Calculated properties

YBO3 (space group Pnma) / r2SCAN / bulk modulus 132 GPa [experiment: YBO3 (monoclinic pseudo-vaterite, C2/c): bulk modulus = 164 GPa (high-pressure powder XRD)]
F5 Rb2 Sc1 (space group P4/mmm) / r2SCAN+rVV10 / bulk modulus 25 GPa
Ag1 Au1 Hg1 P2 (space group Cmcm) / r2SCAN+rVV10 / bulk modulus 76 GPa
K2NiF4-type Rb2MgF4 / r2SCAN+rVV10 / bulk modulus 52 GPa
Hf6 Si2 Sn1 (space group P-6), spin-restricted / r2SCAN / bulk modulus 137 GPa
Cu2ZrCl6 (space group P-3) / r2SCAN / bulk modulus 12 GPa
Mo2IrB2 (space group Pnnm), no spin / r2SCAN / bulk modulus 326 GPa
La1 Zn5 (space group P6/mmm) / PBE / bulk modulus 71 GPa